Relaxed structures from a DFT study of interstitial F in Sb2S3 (Pnma)

They can include metastable forms and reference structures, such as a clean host or a free molecule. Learned potentials proposed many of the starting structures, and made any amorphous part.

A periodic cell (1 F, 36 S and 24 Sb atoms, charge +4, net moment 1 μB), relaxed in DD-RSH-CAM with forces of up to 0.13 eV/Å left:
61
Lattice="0 0 -11.2231 0 -11.4668 0 -11.522 0 0" pbc="T T T"
Sb -0.067 -10.28 -11.199
Sb -9.685 -6.992 -10.721
Sb -5.552 -6.914 -10.545
Sb -1.917 -6.795 -10.41
S -9.635 -1.324 -10.189
S -1.92 -1.462 -10.13
S -5.81 -1.442 -10.135
S -9.635 -9.164 -9.561
S -1.891 -9.087 -9.443
S -5.897 -9.035 -9.345
Sb -7.736 -2.429 -8.944
Sb 0 -2.426 -8.886
S -0.035 -6.232 -8.784
Sb -3.853 -2.499 -8.779
S -3.813 -6.241 -8.726
S -7.821 -6.218 -8.491
Sb -0.165 -8.331 -7.474
Sb -7.495 -8.523 -7.255
S -7.709 -0.5 -7.317
S -3.881 -0.489 -7.344
S -0.023 -0.465 -7.326
Sb -3.838 -8.317 -7.222
S -9.132 -5.56 -7.111
S -1.955 -3.351 -6.59
S -5.771 -3.383 -6.547
F -9.661 -2.749 -6.328
S -5.755 -7.26 -5.98
S -9.624 -7.171 -6.011
S -1.929 -7.219 -6.003
Sb -5.79 -1.113 -5.581
Sb -1.976 -1.096 -5.583
Sb -9.657 -0.963 -5.557
Sb -3.825 -4.393 -5.005
Sb -11.507 -4.425 -4.671
S -3.876 -9.988 -4.622
S -7.749 -9.903 -4.572
Sb -7.61 -4.424 -4.599
S -0.008 -9.895 -4.538
S -3.839 -2.24 -3.869
S -11.502 -2.143 -3.853
S -7.752 -2.13 -3.849
Sb -1.968 -8.77 -3.547
Sb -5.794 -8.853 -3.404
S -1.803 -5.13 -3.151
Sb -9.63 -8.891 -3.132
S -5.807 -5.121 -3.081
S -9.588 -5.125 -3.008
S -5.777 -10.886 -1.837
S -2.004 -10.76 -1.79
S -9.642 -10.925 -1.738
Sb -1.903 -3.166 -1.536
Sb -9.589 -3.11 -1.457
Sb -5.771 -3.12 -1.477
S -7.71 -8.033 -1.032
S -0.006 -7.997 -1
S -3.923 -7.943 -0.907
S -3.843 -4.309 -0.369
Sb -3.906 -10.339 -0.222
S -11.504 -4.229 -0.25
S -7.68 -4.21 -0.232
Sb -7.769 -10.29 -0.04

A periodic cell (1 F, 36 S and 24 Sb atoms, charge +3), relaxed in DD-RSH-CAM with forces of up to 0.11 eV/Å left:
61
Lattice="0 0 -11.2231 0 -11.4668 0 -11.522 0 0" pbc="T T T"
Sb -0.091 -10.263 -11.198
Sb -9.678 -6.961 -10.766
Sb -5.524 -6.916 -10.593
Sb -1.899 -6.843 -10.487
S -5.824 -1.43 -10.056
S -1.924 -1.438 -10.058
S -9.634 -1.323 -10.126
S -9.684 -9.17 -9.66
S -1.909 -9.141 -9.559
S -5.889 -9.036 -9.404
S -0.05 -6.24 -8.864
Sb -7.743 -2.456 -8.893
Sb 0.001 -2.464 -8.868
S -3.779 -6.255 -8.795
S -7.851 -6.346 -8.733
Sb -3.866 -2.508 -8.727
Sb -0.107 -8.226 -7.402
Sb -7.487 -8.483 -7.298
S -8.992 -5.425 -7.309
S -11.516 -0.514 -7.263
S -7.734 -0.546 -7.256
S -3.88 -0.5 -7.291
Sb -3.803 -8.29 -7.239
S -5.767 -3.403 -6.498
S -1.957 -3.365 -6.534
F -9.65 -2.812 -6.186
S -5.741 -7.204 -6.067
S -9.578 -7.005 -6.146
S -1.927 -7.142 -6.012
Sb -1.968 -1.102 -5.554
Sb -5.798 -1.141 -5.517
Sb -9.652 -0.994 -5.486
Sb -3.82 -4.406 -4.947
S -3.897 -9.956 -4.68
S -7.762 -9.853 -4.643
S -0.03 -9.88 -4.577
Sb -11.499 -4.441 -4.583
Sb -7.611 -4.483 -4.533
S -11.512 -2.153 -3.778
S -7.722 -2.178 -3.763
S -3.85 -2.246 -3.824
Sb -1.985 -8.834 -3.48
Sb -5.814 -8.86 -3.423
Sb -9.653 -8.88 -3.158
S -1.819 -5.116 -3.069
S -5.782 -5.119 -2.995
S -9.615 -5.125 -2.9
S -5.803 -10.886 -1.89
S -2.062 -10.845 -1.858
S -9.624 -10.93 -1.802
Sb -1.915 -3.123 -1.483
Sb -9.594 -3.081 -1.421
Sb -5.757 -3.112 -1.445
S -0.046 -8.057 -1.101
S -7.71 -8.034 -1.08
S -3.93 -7.978 -0.993
S -3.829 -4.273 -0.3
Sb -3.905 -10.343 -0.244
S -7.681 -4.186 -0.199
S -0.005 -4.172 -0.193
Sb -7.781 -10.289 -0.097

A periodic cell (1 F, 36 S and 24 Sb atoms, charge +2, net moment 1 μB), relaxed in DD-RSH-CAM:
61
Lattice="0 0 -11.2231 0 -11.4668 0 -11.522 0 0" pbc="T T T"
S -2.81 -2.753 -10.76
Sb -9.61 -6.955 -10.52
Sb -5.798 -7.009 -10.516
Sb -1.942 -6.912 -10.51
S -9.526 -1.464 -10.206
S -1.595 -1.273 -10.141
S -5.87 -1.725 -9.973
S -9.632 -9.187 -9.521
S -5.808 -9.234 -9.497
S -1.963 -9.134 -9.521
Sb -11.38 -2.597 -8.958
Sb -7.815 -2.7 -8.897
S -7.708 -6.294 -8.772
S -3.9 -6.258 -8.784
S -0.033 -6.264 -8.79
Sb -4.172 -2.83 -8.488
S -3.817 -0.654 -7.419
S -11.444 -0.639 -7.388
S -7.753 -0.681 -7.33
Sb -7.7 -8.25 -7.229
Sb -3.869 -8.229 -7.225
Sb -0.027 -8.237 -7.236
S -5.778 -3.496 -6.611
S -1.9 -3.534 -6.623
S -9.626 -3.546 -6.442
S -9.632 -7.177 -5.943
S -5.79 -7.213 -5.94
S -1.944 -7.191 -5.948
Sb -1.982 -1.254 -5.703
Sb -9.58 -1.178 -5.679
Sb -5.818 -1.246 -5.524
Sb -11.351 -4.663 -4.907
Sb -3.728 -4.661 -4.774
Sb -7.623 -4.701 -4.713
S -7.738 -10.115 -4.589
S -3.898 -10.123 -4.608
S -0.046 -10.085 -4.612
S -7.539 -2.375 -3.868
S -3.807 -2.347 -3.922
S -0.001 -2.411 -3.82
Sb -1.975 -9.051 -3.353
Sb -5.807 -9.066 -3.299
Sb -9.655 -9.025 -3.337
S -5.716 -5.322 -3.056
S -9.509 -5.192 -3.085
S -1.992 -5.267 -2.984
Sb -1.601 -3.09 -1.967
S -9.661 -10.982 -1.77
S -1.941 -10.997 -1.769
S -5.805 -11.034 -1.749
Sb -9.465 -3.106 -1.578
Sb -5.774 -3.395 -1.458
S -0.039 -8.009 -1.068
S -7.731 -8.094 -1.044
S -3.883 -8.116 -1.039
S -11.403 -4.148 -0.48
F -4.658 -4.511 -0.318
S -7.747 -4.366 -0.306
Sb -0.029 -10.24 -0.086
Sb -7.747 -10.309 -0.018
Sb -3.902 -10.334 -0.046

A periodic cell (1 F, 36 S and 24 Sb atoms, charge +1), relaxed in DD-RSH-CAM with forces of up to 0.14 eV/Å left:
61
Lattice="0 0 -11.2231 0 -11.4668 0 -11.522 0 0" pbc="T T T"
Sb -7.801 -10.345 -11.216
S -2.768 -3.332 -10.876
Sb -5.855 -7.056 -10.456
Sb -9.668 -6.983 -10.49
Sb -2.005 -6.923 -10.455
S -1.809 -1.642 -10.2
S -9.545 -1.483 -10.206
S -5.776 -1.632 -10.075
S -9.687 -9.221 -9.502
S -2.009 -9.155 -9.483
S -5.856 -9.283 -9.448
Sb -11.385 -2.656 -8.945
Sb -7.712 -2.591 -8.903
S -3.934 -6.277 -8.752
S -0.079 -6.284 -8.76
S -7.777 -6.325 -8.737
Sb -4.067 -2.633 -8.48
S -11.467 -0.628 -7.466
S -7.655 -0.598 -7.387
S -3.774 -0.492 -7.31
Sb -7.742 -8.28 -7.19
Sb -3.893 -8.251 -7.195
Sb -0.07 -8.25 -7.186
S -9.557 -3.498 -6.577
S -1.842 -3.466 -6.604
S -5.708 -3.373 -6.642
S -9.665 -7.188 -5.926
S -5.826 -7.215 -5.944
S -1.977 -7.166 -5.935
Sb -9.476 -1.18 -5.712
Sb -1.814 -1.185 -5.678
Sb -5.676 -1.171 -5.482
Sb -11.341 -4.555 -4.943
Sb -7.606 -4.645 -4.811
Sb -3.676 -4.562 -4.806
S -3.935 -10.047 -4.561
S -0.102 -10.049 -4.572
S -7.788 -10.085 -4.545
S -11.37 -2.326 -3.943
S -7.535 -2.343 -3.929
S -3.791 -2.274 -3.916
Sb -9.699 -9.003 -3.288
Sb -5.859 -9.022 -3.259
Sb -2.013 -8.992 -3.289
S -5.717 -5.312 -3.168
S -9.466 -5.167 -3.155
S -1.935 -5.134 -3.022
S -2.007 -10.97 -1.764
Sb -1.524 -3.004 -1.846
S -9.72 -10.984 -1.747
S -5.845 -11.02 -1.743
Sb -9.397 -3.121 -1.61
Sb -5.707 -3.502 -1.462
S -7.781 -8.122 -1.01
S -3.948 -8.117 -1.001
S -0.091 -8.074 -1.014
S -11.302 -4.204 -0.509
F -4.722 -4.824 -0.442
S -7.708 -4.391 -0.319
Sb -3.959 -10.345 -0.025
Sb -0.097 -10.296 -0.026

A periodic cell (1 F, 36 S and 24 Sb atoms, net moment 1 μB), relaxed in DD-RSH-CAM:
61
Lattice="0 0 -11.2231 0 -11.4668 0 -11.522 0 0" pbc="T T T"
Sb -3.893 -10.252 -11.217
Sb -0.018 -10.234 -11.158
Sb -9.53 -6.884 -10.353
Sb -1.865 -6.802 -10.322
S -9.501 -1.44 -10.344
S -5.799 -1.425 -10.259
Sb -5.707 -6.869 -10.207
S -2.007 -1.415 -10.242
S -9.531 -9.173 -9.457
S -5.742 -9.223 -9.539
S -1.93 -9.106 -9.453
Sb -0.397 -3.16 -9.427
Sb -3.879 -2.571 -9.094
Sb -7.743 -2.543 -9.113
S -11.462 -6.082 -8.766
S -7.609 -6.329 -8.584
S -3.836 -6.304 -8.571
S -7.686 -0.599 -7.42
S -3.888 -0.612 -7.436
S -0.01 -0.449 -7.251
Sb -11.482 -8.352 -7.226
Sb -7.65 -8.379 -6.963
Sb -3.77 -8.386 -6.983
S -9.615 -3.567 -6.612
S -1.935 -3.565 -6.629
S -5.746 -3.509 -6.585
S -1.832 -7.257 -5.905
S -9.59 -7.247 -5.903
S -5.699 -7.203 -5.851
Sb -5.808 -1.203 -5.776
S -0.022 -10.482 -5.747
Sb -9.562 -1.307 -5.656
Sb -1.99 -1.298 -5.691
Sb -11.507 -4.584 -4.915
Sb -7.721 -4.598 -4.891
Sb -3.89 -4.596 -4.92
S -7.71 -9.917 -4.464
S -3.802 -9.919 -4.464
S -3.839 -2.373 -3.865
S -7.688 -2.338 -3.929
S -0.028 -2.344 -3.91
F -0.01 -9.058 -3.702
Sb -5.756 -8.91 -3.255
S -9.601 -5.157 -3.104
S -5.774 -5.203 -3.134
S -1.92 -5.213 -3.125
Sb -2.034 -8.691 -2.967
Sb -9.468 -8.661 -2.94
S -9.658 -10.836 -1.762
S -1.836 -10.831 -1.763
Sb -2.02 -3.141 -1.822
S -5.745 -10.93 -1.748
Sb -5.768 -3.221 -1.636
Sb -9.492 -3.099 -1.603
S -7.684 -8.06 -1.032
S -3.811 -8.024 -1.018
S -11.49 -7.947 -0.863
S -7.665 -4.313 -0.351
S -11.518 -4.231 -0.428
S -3.838 -4.226 -0.364
Sb -7.717 -10.343 -0.018

A periodic cell (1 F, 36 S and 24 Sb atoms, charge -1), relaxed in DD-RSH-CAM:
61
Lattice="0 0 -11.2231 0 -11.4668 0 -11.522 0 0" pbc="T T T"
Sb -7.693 -10.322 -11.216
Sb -3.838 -10.215 -11.185
Sb -0.025 -10.208 -11.181
Sb -9.593 -6.947 -10.476
Sb -5.759 -6.949 -10.477
Sb -1.908 -6.652 -10.212
S -5.781 -1.454 -10.197
S -9.612 -1.444 -10.204
S -1.945 -1.401 -10.168
S -9.595 -9.18 -9.469
S -5.767 -9.178 -9.468
F -1.907 -4.302 -9.489
S -1.921 -9.049 -9.435
Sb -3.775 -2.713 -9.079
Sb -0.113 -2.731 -9.094
Sb -7.701 -2.526 -9.014
S -7.678 -6.296 -8.716
S -11.447 -6.297 -8.628
S -3.901 -6.296 -8.633
S -7.685 -0.582 -7.398
S -3.844 -0.63 -7.427
S -0.005 -0.631 -7.426
Sb -7.658 -8.26 -7.157
Sb -11.5 -8.333 -7.142
Sb -3.822 -8.326 -7.144
S -9.603 -3.477 -6.591
S -5.744 -3.477 -6.596
S -1.907 -3.433 -6.602
S -9.58 -7.209 -5.908
S -5.738 -7.205 -5.905
S -1.897 -7.227 -5.928
Sb -1.926 -1.149 -5.756
Sb -9.64 -1.196 -5.703
Sb -5.741 -1.201 -5.699
Sb -11.489 -4.527 -4.868
Sb -7.668 -4.539 -4.895
Sb -3.84 -4.526 -4.868
S -7.707 -10.04 -4.511
S -3.863 -10.006 -4.507
S -0.021 -10.007 -4.506
S -11.521 -2.3 -3.869
S -7.676 -2.302 -3.925
S -3.832 -2.302 -3.867
Sb -5.787 -8.952 -3.246
Sb -9.618 -8.945 -3.25
Sb -1.944 -8.936 -3.231
S -9.586 -5.168 -3.128
S -5.747 -5.171 -3.134
S -1.907 -5.184 -3.101
S -9.623 -10.918 -1.708
S -5.755 -10.929 -1.711
S -1.927 -10.904 -1.713
Sb -1.908 -3.176 -1.668
Sb -9.544 -3.159 -1.637
Sb -5.778 -3.165 -1.641
S -7.682 -8.052 -0.959
S -11.505 -8.006 -0.985
S -3.863 -8.011 -0.992
S -7.658 -4.286 -0.357
S -11.446 -4.197 -0.36
S -3.879 -4.203 -0.364

A periodic cell (36 S and 24 Sb atoms), relaxed in HSE06:
60
Lattice="0 0 -11.2231 0 -11.4668 0 -11.522 0 0" pbc="T T T"
Sb -1.849 -6.847 -10.651
Sb -9.561 -6.806 -10.454
Sb -5.65 -6.776 -10.399
S -9.555 -1.408 -10.282
S -5.751 -1.325 -10.164
S -1.737 -1.161 -9.761
S -5.769 -9.125 -9.638
S -9.496 -9.095 -9.543
S -1.794 -8.999 -9.493
Sb -7.627 -2.516 -9.146
S -11.407 -6.059 -8.858
S -3.831 -6.245 -8.769
Sb -11.35 -2.467 -8.78
S -7.586 -6.231 -8.718
Sb -3.696 -2.407 -8.729
Sb -11.424 -8.079 -7.409
S -7.845 -0.622 -7.399
Sb -3.731 -8.271 -7.228
S -4.043 -0.508 -7.213
Sb -7.598 -8.203 -7.147
S -1.875 -3.223 -6.692
S -0.875 -10.674 -6.601
S -9.593 -3.751 -6.609
S -5.834 -3.477 -6.56
Sb -10.012 -1.342 -6.364
S -1.86 -7.15 -6.047
S -9.476 -7.163 -5.936
S -5.63 -7.161 -5.941
Sb -6.098 -1.299 -5.5
Sb -2.268 -1.137 -5.457
Sb -7.819 -4.591 -4.952
S -0.156 -10.226 -4.726
Sb -4 -4.614 -4.748
Sb -0.059 -4.594 -4.734
S -3.796 -9.976 -4.618
S -7.542 -9.936 -4.47
S -7.804 -2.396 -3.881
S -4.015 -2.377 -3.766
S -0.089 -2.385 -3.777
Sb -1.902 -8.941 -3.425
Sb -5.64 -8.866 -3.298
Sb -9.313 -8.866 -3.059
S -9.664 -5.258 -3.114
S -5.725 -5.278 -3.041
S -2.003 -5.226 -3.036
S -9.635 -10.944 -1.809
S -5.592 -10.873 -1.752
S -1.841 -10.866 -1.784
Sb -9.66 -3.195 -1.651
Sb -5.76 -3.244 -1.588
Sb -1.918 -3.185 -1.649
S -7.692 -8.083 -1.24
S -3.716 -7.974 -1
S -11.449 -7.944 -1.001
S -0.017 -4.229 -0.373
S -7.707 -4.297 -0.34
S -3.839 -4.199 -0.252
Sb -3.704 -10.237 -0.063
Sb -7.517 -10.273 -0.008
Sb -11.418 -10.215 -0.047

A periodic cell (1 F, 36 S and 24 Sb atoms, charge +2, atomic moments summing to 0.7 μB), relaxed in r2SCAN+rVV10 with forces of up to 0.30 eV/Å left:
61
Lattice="0 0 -11.2231 0 -11.4668 0 -11.522 0 0" pbc="T T T"
S -2.81 -2.75 -10.758
Sb -5.795 -6.999 -10.505
Sb -9.616 -6.939 -10.514
Sb -1.941 -6.887 -10.512
S -9.531 -1.449 -10.222
S -1.585 -1.268 -10.15
S -5.863 -1.703 -9.997
S -9.629 -9.195 -9.521
S -5.806 -9.248 -9.484
S -1.958 -9.128 -9.521
Sb -11.381 -2.599 -8.958
Sb -7.811 -2.708 -8.916
S -3.894 -6.232 -8.764
S -0.036 -6.238 -8.77
S -7.708 -6.281 -8.749
Sb -4.169 -2.844 -8.485
S -11.438 -0.593 -7.406
S -7.745 -0.65 -7.354
S -3.811 -0.641 -7.441
Sb -7.703 -8.275 -7.221
Sb -3.854 -8.252 -7.221
Sb -0.037 -8.265 -7.242
S -5.819 -3.511 -6.605
S -1.903 -3.545 -6.633
S -9.627 -3.552 -6.461
S -9.642 -7.179 -5.936
S -5.783 -7.215 -5.931
S -1.937 -7.187 -5.929
Sb -9.579 -1.168 -5.69
Sb -1.975 -1.245 -5.71
Sb -5.823 -1.24 -5.518
Sb -11.357 -4.67 -4.907
Sb -3.74 -4.671 -4.777
Sb -7.634 -4.711 -4.705
S -7.742 -10.113 -4.598
S -3.892 -10.125 -4.627
S -0.046 -10.082 -4.627
S -7.554 -2.364 -3.853
S -3.811 -2.338 -3.92
S -11.509 -2.398 -3.819
Sb -1.975 -9.029 -3.358
Sb -5.801 -9.053 -3.309
Sb -9.657 -8.993 -3.344
S -9.522 -5.224 -3.064
S -5.722 -5.329 -3.033
S -2.011 -5.289 -2.971
Sb -1.624 -3.094 -1.969
S -5.791 -11.059 -1.765
S -9.666 -10.994 -1.792
S -1.94 -11.024 -1.792
Sb -9.474 -3.094 -1.557
Sb -5.748 -3.372 -1.441
S -0.039 -7.999 -1.078
S -7.726 -8.093 -1.045
S -3.886 -8.123 -1.041
S -11.414 -4.17 -0.459
F -4.627 -4.532 -0.301
S -7.734 -4.372 -0.292
Sb -0.033 -10.247 -0.09
Sb -3.89 -10.362 -0.037
Sb -7.739 -10.336 -0.022

A periodic cell (36 S and 24 Sb atoms), relaxed in DD-RSH-CAM:
60
Lattice="0 0 -11.2231 0 -11.4668 0 -11.522 0 0" pbc="T T T"
Sb -1.846 -6.827 -10.638
Sb -9.564 -6.798 -10.458
Sb -5.647 -6.775 -10.394
S -9.547 -1.408 -10.285
S -5.732 -1.33 -10.172
S -1.741 -1.166 -9.773
S -5.777 -9.12 -9.625
S -9.504 -9.088 -9.535
S -1.793 -8.996 -9.483
Sb -7.62 -2.523 -9.151
S -3.827 -6.238 -8.759
S -11.422 -6.045 -8.849
Sb -11.356 -2.465 -8.786
Sb -3.708 -2.415 -8.752
S -7.593 -6.22 -8.712
Sb -11.432 -8.077 -7.409
S -7.83 -0.619 -7.412
Sb -3.746 -8.268 -7.211
S -4.039 -0.518 -7.216
Sb -7.601 -8.198 -7.14
S -1.873 -3.232 -6.689
S -0.844 -10.665 -6.572
S -9.576 -3.74 -6.611
S -5.825 -3.476 -6.568
Sb -9.999 -1.332 -6.355
S -1.863 -7.157 -6.029
S -9.481 -7.169 -5.92
S -5.636 -7.146 -5.931
Sb -6.092 -1.293 -5.51
Sb -2.257 -1.142 -5.448
Sb -7.794 -4.592 -4.956
Sb -3.981 -4.611 -4.772
Sb -0.046 -4.585 -4.76
S -0.156 -10.244 -4.681
S -3.807 -9.987 -4.61
S -7.55 -9.941 -4.469
S -7.78 -2.399 -3.875
S -4.005 -2.376 -3.775
S -0.073 -2.375 -3.796
Sb -1.918 -8.933 -3.417
Sb -5.651 -8.872 -3.276
Sb -9.324 -8.864 -3.065
S -9.65 -5.257 -3.122
S -5.708 -5.278 -3.058
S -1.994 -5.222 -3.054
S -9.63 -10.938 -1.798
S -1.853 -10.857 -1.765
S -5.611 -10.886 -1.742
Sb -9.65 -3.192 -1.672
Sb -1.908 -3.186 -1.651
Sb -5.757 -3.248 -1.605
S -7.7 -8.075 -1.229
S -3.731 -7.971 -0.989
S -11.454 -7.939 -0.999
S -0.003 -4.232 -0.375
S -7.706 -4.303 -0.349
S -3.821 -4.204 -0.259
Sb -7.552 -10.269 -0.001
Sb -11.437 -10.212 -0.036
Sb -3.729 -10.235 -0.045
